Computed values

GGA-PBEsol predicts that the (100) surface plane of NbReGe4 [C2/m] (4.1 Å thick film) has a density of states within about 0.2 eV of the Fermi level of 1.046 states/eV per atom. RPBE predicts that the (010) surface plane of LiB2C4 [Amm2] (11.8 Å thick film) has a density of states within about 0.2 eV of the Fermi level of 0.431 states/eV per atom. SevenNet-l3i5 (machine-learned potential) gives a Si atom occupying a N lattice site (SiN) in wurtzite boron nitride (1/18 substitution) a substitution energy of 7.9 eV. MACE-MPA-0 (machine-learned potential) gives a neutral missing Al atom (VAl) (site 2 of 2) in BaPbAl4Te8 [P422] (28-atom simulation cell, with respect to the elemental phases) a formation energy of 2.7 eV. r2SCAN+D3(BJ) predicts that Ca4Li5Al3 [P2/m] has a volume of 23 Å³/atom. PBE+D3 gives CaMgF4 [Cmmm] a formation energy of -3.7 eV/atom. HSE06@PBE predicts that Zn4SSe2Te [P3m1] has a calculated band gap of 1.3 eV. HSE06@PBE gives the (11-20) surface plane of Ga2AlN3 [P3m1] (9.5 Å thick film) a calculated smallest direct gap of 3.232 eV. When Ga2AlN3 (alloy, P63mc) is measured, the band gap is 4.09 eV (film, photoluminescence peak). r²SCAN predicts that a neutral Si-on-C antisite (SiC) (site 3 of 4) in SnSi3C4 [P3m1] (-1.5% biaxial strain in the (0001) plane of the ordered structure, 32-atom supercell, referenced to the pure elements) has a formation energy of 4.4 eV. GGA-PBEsol gives the (001) surface plane of copper diphosphide [P2_1/c] (13.7 Å thick film) a mean distance to the nearest neighbour of 2.208 Å, a distance between the film's outermost nuclei of 12.59 Å and a shortest distance between two atoms of 2.167 Å. GGA-PBEsol gives the (11-20) surface plane of Pb2SSe [R-3m] (6.5 Å thick film) (remark: doubtful: it includes the strain energy of another functional's geometry) a surface energy of 0.6 J/m2. GGA-PBE predicts that a F atom occupying an O lattice site (FO) (site 1 of 3) in beta-gallia (1/18 substitution) has a lattice constant a of 12.70 Å, a lattice constant b of 3.092 Å, a lattice constant c of 5.913 Å, a mean distance from the doped site to its 3 nearest neighbours of 2.099 Å and a change in volume per atom of 2.968 %. GGA-PBE gives the (100) surface of NaBiS2 [Fdd2] (6.1 Å film) a surface energy of 0.6 J/m2. GGA-PBEsol gives In4Al2PAs5 [Cm] a density of 4.922 g/cm³, a mean distance to the nearest neighbour of 2.524 Å, a lattice constant a of 18.22 Å, a lattice constant b of 4.186 Å, a lattice constant c of 8.352 Å and a β of the conventional cell of 103.3 °. GGA-PBEsol gives Cu2Ga2S3Se [C2] a formation energy of -0.6 eV/atom. GGA-PBE predicts that the (10-10) surface plane of Pb6S5Se [P-3m1] (11.1 Å thick film) has a surface energy of 0.4 J/m2.